Simulation summary

We ran AM05 on monoclinic beryllium aluminum oxide (BeAl6O10) (P21/c, monoclinic) and found that its unit cell dimension a is 8.953 Å, its lattice constant b is 13.866 Å, its unit-cell parameter c is 9.585 Å and its β angle is 90.03 degrees.
We ran r2SCAN+D3 on β-pyrochlore KOs2O6 and found that its unit cell dimension a is 10.066 Å. When it is measured, a = 10.086 Å (diffraction).